Simulation summary

formula; space group; expt.; method; mean atomic volume [Å^3/atom]
CaNb4Pd2; P4_2/mnm; -; r2SCAN; 20.3
bismuth chromite; R3c; BiCrO3 (C2/c): volume = 11.79 Å³/atom (130 K, diffraction); r²SCAN+rVV10; 11.8